DFT results

We ran r²SCAN+SOC on SnPdAu (P4/nmm) and found that its enthalpy of formation is -0.30 eV per atom.
We ran r²SCAN+D3(BJ) on Sn2ZrS5Se (P3m1) (-0.8% biaxial strain in the (0001) plane) and found that its volume is 23.2 A^3/atom.
We ran LDA on ordered Ga0.5Al0.5Sb (Pmc2_1) and found that its lowest optical phonon frequency at Γ (imaginary shown as negative) is 38.19 1/cm.
We ran LDA on AlZnMg (Cmcm) and found that its calculated band-gap energy is 0.00 eV.
When Zn2Zr (P-62m) is calculated with r²SCAN (remark: doubtful), the intrinsic resistivity at 300 K is 90.0 micro-ohm cm.
We ran PBEsol on Ta2NbB4 (Immm) (on the lattice of Ta2VB4) and found that its electronic DOS in a window of about ±0.2 eV centered on the Fermi energy is 0.256 states/eV per atom.
We ran LAK on Ga4As3Bi (P-43m) and found that its enthalpy of formation is -0.31 eV per atom.
We ran r²SCAN on WV (R-3m) (4 + 4 superlattice) and found that its intrinsic resistivity at 300 K is 10.0 micro-ohm cm.
When Ti5S2Se6Te2 (P3m1) (+1% biaxial strain in the (0001) plane) is calculated with r²SCAN+rVV10, the lattice strain Δd/d_0 of the (0001) planes is -0.647 %.
We ran WC on PbCsI3 (Cmcm) and found that its calculated band-gap energy is 2.32 eV.
When Pt2FeTi (Fmmm) is calculated with r²SCAN+rVV10, the net spin moment is 0.67 μ_B/atom.
We ran r²SCAN+D4 on Al2In3N2P3 (R3m) and found that its volume is 19.1 A^3/atom.
We ran PET-OMat-S (machine-learned potential) on CoRu4Mo (R3) (-0.8% biaxial strain in the (0001) plane) and found that its energy difference ΔE with respect to the unstrained lattice is 3.057 meV per atom and its mean in-plane normal stress in the tension-positive convention is -4.577 GPa.
We ran PBEsol on In2SnBr2I2 (C2/m) and found that its transverse sound velocity v_t of the polycrystalline aggregate is 1.186 km s⁻¹ and its Θ_D (elastic) is 120.1 K.
When BiYSc6O12 (R-3) is calculated with rVV10, the electron effective mass is 3.68 mₑ.
We ran r²SCAN+D3(BJ) on LaFCl2 (P6_3/mmc) and found that its calculated minimum vertical band gap is 4.764 eV.
When SnZn2AuLa (Imm2) is calculated with rSCAN, the electronic DOS in a window of about ±0.2 eV centered on the Fermi energy is 0.341 states/eV per atom.
When WBaS4 (I4_1/amd) is calculated with HSE06, the calculated minimum vertical band gap is 2.375 eV, the hole effective mass m_h* harmonically averaged over directions is 2.259 mₑ, the single-crystal elastic constant C11 is 38.54 GPa, the single-crystal elastic constant C12 is 5.00 GPa, the single-crystal elastic constant C13 is 13.91 GPa and the single-crystal elastic constant C33 is 79.49 GPa.
When HgZn3Cu4La2 (C222) is calculated with PBEsol, the Hg–neighbour distance averaged over the 4 closest atoms is 2.635 angstrom.
We ran PET-OMat-S (machine-learned potential) on Cs2TeCl2Br4 (I4/mmm) (on the lattice of Rb2TeCl2Br4) (remark: without LO-TO splitting) and found that its highest-frequency Γ mode without LO–TO splitting is 242 1/cm.
When ordered Cd0.75Hg0.25Se (Pm-3m) is calculated with SevenNet-0 (machine-learned potential), the ω_max(Γ) of the simulation cell is 142.1 1/cm.
We ran PET-MAD-S 1.6 (machine-learned potential) on AlZn2KS4 (I-42m) and found that its enthalpy of formation is -1.13 eV per atom.
When ordered Ga0.5In0.5S (R3m) is calculated with PET-OMAD-S (machine-learned potential), the lowest optical phonon frequency at Γ (imaginary shown as negative) is 57.55 1/cm.
In the lab, CaI2 (P-3m1) shows a refractive index of 1.8 (at 410 nm). We ran HSE06+BSE on CaI2 (R-3m) and found that its E_b (lowest direct exciton) is 0.712 eV, its photon energy of the first optically allowed exciton resonance is 4.501 eV and its refractive index n at 589 nm with electron-hole interaction is 2.165.
We ran r²SCAN on AlTiIrNb (F-43m) (remark: not the ground state) and found that its lowest optical phonon frequency at Γ (imaginary shown as negative) is 166.5 1/cm.
We ran PBEsol on NiMnBaSbAs (C222_1) and found that its electronic DOS in a window of about ±0.4 eV centered on the Fermi energy is 0.682 states/eV per atom, its DOS spin polarization near E_F is 7.66 %, its G_H is 23.48 GPa, its E_Hill is 62.02 GPa, its ω_max(Γ) of the simulation cell is 268.8 1/cm and its maximum site-projected spin moment is 3.029 μ_B.
When Ag3Ru3MoTa (P-6m2) is calculated with PBEsol+DMFT, the largest screened d-shell local moment in the paramagnetic phase is 0.167 μ_B, the highest instantaneous on-site magnetic moment of the d electrons is 1.841 μ_B and the quasiparticle mass enhancement is 1.164.
In the lab, Zn3Ru (I4/mmm) shows a volume of 13.80 Å³/atom (293 K, diffraction). When Zn3Ru (Pmmm) is calculated with optB86b-vdW, the volume is 13.9 A^3/atom.
When Ta2P (P-62m) is calculated with PET-OMat-S (machine-learned potential) (remark: without LO-TO splitting), the highest-frequency Γ mode without LO–TO splitting is 445 1/cm.
When Ga2IrSc (Cmcm) (at 4.5 GPa) is calculated with HSE06, the calculated band-gap energy is 0.00 eV.
When AlTi (γ, P4/mmm) is measured, the bulk modulus is 110 GPa (298 K). We ran PBEsol on AlTi (P-6m2) and found that its bulk modulus is 112 GPa.
We ran r²SCAN+SOC on TaZr2Mg (Cmmm) (remark: doubtful: it includes the strain energy of another functional's geometry) and found that its enthalpy of formation is 0.07 eV per atom.